HoTe (space group P63/mmc) by a learned potential, on a structure that the potential relaxed and DFT didn't => mean atomic volume of the structure optimised with a machine-learned potential and not with DFT 28.34 Å3/atom, ΔEf with both energy and relaxation from an ML potential instead of DFT -1.462 eV per atom, MLIP energy above competing phases (MLIP-relaxed structure, no DFT relaxation) 63 meV atom⁻¹ [lab value: HoTe (Fm-3m): volume 27.98 Å³/atom (diffraction)]
Hg₂CaO₃ (space group Cmcm) by a learned potential, on a structure that the potential relaxed and DFT didn't => mean atomic volume of the structure optimised with a machine-learned potential and not with DFT 21.01 Å3/atom, ΔEf with both energy and relaxation from an ML potential instead of DFT -1.326 eV per atom, MLIP energy above competing phases (MLIP-relaxed structure, no DFT relaxation) 140 meV atom⁻¹
In₈Ag₆Cu₃Eu₂ (space group R3̄m) by a learned potential, on a structure that the potential relaxed and DFT didn't => mean atomic volume of the structure optimised with a machine-learned potential and not with DFT 20.02 Å3/atom, ΔEf with both energy and relaxation from an ML potential instead of DFT -0.230 eV per atom, MLIP energy above competing phases (MLIP-relaxed structure, no DFT relaxation) 15 meV atom⁻¹
Al₂LiGe₂ (space group P4̄m2) by a learned potential, on a structure that the potential relaxed and DFT didn't => mean atomic volume of the structure optimised with a machine-learned potential and not with DFT 20.22 Å3/atom, ΔEf with both energy and relaxation from an ML potential instead of DFT -0.098 eV per atom, MLIP energy above competing phases (MLIP-relaxed structure, no DFT relaxation) 107 meV atom⁻¹
TiZnSi (space group Cmcm) by a learned potential, on a structure that the potential relaxed and DFT didn't => mean atomic volume of the structure optimised with a machine-learned potential and not with DFT 14.98 Å3/atom, ΔEf with both energy and relaxation from an ML potential instead of DFT -0.305 eV per atom, MLIP energy above competing phases (MLIP-relaxed structure, no DFT relaxation) 167 meV atom⁻¹
BiCsO₃ (space group Pm3̄m) by a learned potential, on a structure that the potential relaxed and DFT didn't => mean atomic volume of the structure optimised with a machine-learned potential and not with DFT 15.61 Å3/atom, ΔEf with both energy and relaxation from an ML potential instead of DFT -1.047 eV per atom, MLIP energy above competing phases (MLIP-relaxed structure, no DFT relaxation) 176 meV atom⁻¹
TaMgN₂ (space group P4/nmm) by a learned potential, on a structure that the potential relaxed and DFT didn't => mean atomic volume of the structure optimised with a machine-learned potential and not with DFT 10.34 Å3/atom, ΔEf with both energy and relaxation from an ML potential instead of DFT -1.151 eV per atom, MLIP energy above competing phases (MLIP-relaxed structure, no DFT relaxation) 134 meV atom⁻¹
Tc₃ScLi₂N₆ (space group P6₃/mcm) by a learned potential, on a structure that the potential relaxed and DFT didn't => mean atomic volume of the structure optimised with a machine-learned potential and not with DFT 9.36 Å3/atom, ΔEf with both energy and relaxation from an ML potential instead of DFT -0.581 eV per atom, MLIP energy above competing phases (MLIP-relaxed structure, no DFT relaxation) 60 meV atom⁻¹
Mg₂Sr₂Ba₂B₃C₉O₁₅N₉ (space group R3) by a learned potential, on a structure that the potential relaxed and DFT didn't => mean atomic volume of the structure optimised with a machine-learned potential and not with DFT 10.77 Å3/atom, ΔEf with both energy and relaxation from an ML potential instead of DFT -1.737 eV per atom, MLIP energy above competing phases (MLIP-relaxed structure, no DFT relaxation) 69 meV atom⁻¹
AlK₅O₄ (space group Pbca) by a learned potential, on a structure that the potential relaxed and DFT didn't => mean atomic volume of the structure optimised with a machine-learned potential and not with DFT 18.15 Å3/atom, ΔEf with both energy and relaxation from an ML potential instead of DFT -1.906 eV per atom, MLIP energy above competing phases (MLIP-relaxed structure, no DFT relaxation) 51 meV atom⁻¹
HoScRu2B4 (space group Pmn21) by a learned potential, on a structure that the potential relaxed and DFT didn't => mean atomic volume of the structure optimised with a machine-learned potential and not with DFT 11.65 Å3/atom, ΔEf with both energy and relaxation from an ML potential instead of DFT -0.665 eV per atom, MLIP energy above competing phases (MLIP-relaxed structure, no DFT relaxation) 31 meV atom⁻¹
Zn₂SbN (space group P6₃/mmc) by a learned potential, on a structure that the potential relaxed and DFT didn't => mean atomic volume of the structure optimised with a machine-learned potential and not with DFT 15.45 Å3/atom, ΔEf with both energy and relaxation from an ML potential instead of DFT 0.128 eV per atom, MLIP energy above competing phases (MLIP-relaxed structure, no DFT relaxation) 190 meV atom⁻¹
CsHfZr3N2Te4 (space group Pm) by a learned potential, on a structure that the potential relaxed and DFT didn't => mean atomic volume of the structure optimised with a machine-learned potential and not with DFT 24.83 Å3/atom, ΔEf with both energy and relaxation from an ML potential instead of DFT -1.230 eV per atom, MLIP energy above competing phases (MLIP-relaxed structure, no DFT relaxation) 196 meV atom⁻¹
AlZr₃ (space group Pm3̄n) by a learned potential, on a structure that the potential relaxed and DFT didn't => mean atomic volume of the structure optimised with a machine-learned potential and not with DFT 20.95 Å3/atom, ΔEf with both energy and relaxation from an ML potential instead of DFT -0.238 eV per atom, MLIP energy above competing phases (MLIP-relaxed structure, no DFT relaxation) 58 meV atom⁻¹ [lab value: AlZr3 (Pm-3m): volume 21.18 Å³/atom (diffraction)]
BeHgTe₂ (space group I4̄2d) by a learned potential, on a structure that the potential relaxed and DFT didn't => mean atomic volume of the structure optimised with a machine-learned potential and not with DFT 27.00 Å3/atom, ΔEf with both energy and relaxation from an ML potential instead of DFT -0.356 eV per atom, MLIP energy above competing phases (MLIP-relaxed structure, no DFT relaxation) 14 meV atom⁻¹
Zr3Ti2CuAlTe2 (space group Amm2) by a learned potential, on a structure that the potential relaxed and DFT didn't => mean atomic volume of the structure optimised with a machine-learned potential and not with DFT 19.14 Å3/atom, ΔEf with both energy and relaxation from an ML potential instead of DFT -0.521 eV per atom, MLIP energy above competing phases (MLIP-relaxed structure, no DFT relaxation) 112 meV atom⁻¹